{"formula": "NaZnSb (sodium zinc antimonide)", "sg": "P4/nmm", "case": "biaxially strained by +1.5% in the (001) plane", "experiment": "unstrained NaZnSb (tetragonal PbClF (Cu2Sb) type, P4/nmm): a = 4.42, c = 7.478 Å (single crystal, 173 K, single-crystal X-ray diffraction)", "xc": "r2SCAN meta-GGA", "lattice constant a [Å]": 4.488, "lattice constant c [Å]": 7.346, "density [g/cm³]": 4.717, "mean distance to the nearest neighbour [Å]": 2.922, "shortest distance from Sb to its first shell of neighbours [Å]": 2.776, "longest distance from Sb to its first shell of neighbours [Å]": 2.776}
{"formula": "AgIn₆Sn", "sg": "P4/mmm", "xc": "PET-MAD-S 1.6 (machine-learned potential)", "remark": "doubtful: it relaxed to a cell whose proportions differ from the given one's by over 8%; without LO-TO splitting", "highest zone-center phonon [cm-1]": 123}
{"formula": "CoSn₂ (cobalt distannide)", "sg": "I4/mcm", "case": "uniaxial [100] strain of +3%, laterally clamped", "xc": "r2SCAN meta-GGA", "density of states within about 0.2 eV of the Fermi level [states/eV per atom]": 0.459, "energy relative to the unstrained cell [meV/atom]": 10.68, "uniaxial stress, positive in tension [GPa]": 6.201}
{"formula": "V₂CTe", "sg": "P6₃/mmc", "xc": "DFT (PBEsol)", "formation energy [eV/atom]": -0.35}
{"formula": "GaAlO₃", "sg": "R3m", "xc": "MACE-MPA-0 (machine-learned potential)", "volume [Å³/atom]": 9.8}
{"formula": "AgBiTe₂ (silver bismuth telluride)", "sg": "R3m", "xc": "PET-OMAD-S (machine-learned potential)", "formation energy [eV/atom]": 0.04}
{"formula": "BaCuGa₃", "sg": "I4mm", "case": "biaxially strained by +0.8% in the (001) plane", "xc": "r2SCAN meta-GGA", "density of states within about 0.2 eV of the Fermi level [states/eV per atom]": 0.399, "energy relative to the unstrained cell [meV/atom]": 0.771, "mean in-plane stress, positive in tension [GPa]": 0.636}
{"formula": "Cs₂RbFeF₆", "sg": "I4/m", "xc": "r2SCAN meta-GGA", "largest spin moment on one atom [μB]": 4.265}
{"formula": "ZrTiFe₇", "sg": "Cm", "xc": "DFT (PBEsol)", "volume [Å³/atom]": 12.5}
{"formula": "Al5GaAs5Se", "sg": "P1", "xc": "HSE06 hybrid DFT", "computed band gap [eV]": 0.00}
{"formula": "V₆Cr₅Tl", "sg": "Immm", "xc": "DFT (PBEsol)", "lowest optical phonon at the zone centre (negative if imaginary) [cm⁻¹]": 109.7}
{"formula": "La₃Au₃Bi₂AsH₃", "sg": "R3", "xc": "SCAN", "hole mass (harmonic mean over directions) [m_e]": 0.138}
{"formula": "Co₂NiSn", "sg": "P4/mmm", "xc": "SevenNet-0 (machine-learned potential)", "formation energy [eV/atom]": -0.02}
{"formula": "Cd2Sn2SiO8", "sg": "C2/m", "case": "at 5 GPa", "xc": "r2SCAN meta-GGA", "remark": "doubtful", "hole mass (harmonic mean over directions) [m_e]": 1.839}
{"formula": "ordered AlP₀.₄As₀.₂Sb₀.₄", "sg": "Cm", "xc": "r2SCAN meta-GGA", "volume [Å³/atom]": 24.2}
{"formula": "AgC₅N₆H₃", "sg": "P2₁/c", "case": "under uniaxial strain of +2.4% in the [001] direction", "xc": "DFT (PBEsol)", "energy relative to the unstrained cell [meV/atom]": 0.680, "uniaxial stress, positive in tension [GPa]": 0.737}